Simulation summary

## InTe in Pnnm
r²SCAN results
remark: doubtful: it relaxed to a cell whose proportions differ from the given one's by over 8%
volume: 33.5 Å³ per atom
measured: InTe (Fm-3m): volume = 29.22 Å³/atom (diffraction)

## tetragonal ordered Sc<sub>0.2</sub>In<sub>0.8</sub>N in I4/m
PBEsol results
volume: 12.3 Å³ per atom

## orthorhombic SrMgAuSiGe in C222<sub>1</sub>
HSE12+SOC results
volume: 20.9 Å³ per atom

## orthorhombic ordered In<sub>1.5</sub>Al<sub>0.5</sub>P in Ibam
r2SCAN+SOC results
volume: 23.8 Å³ per atom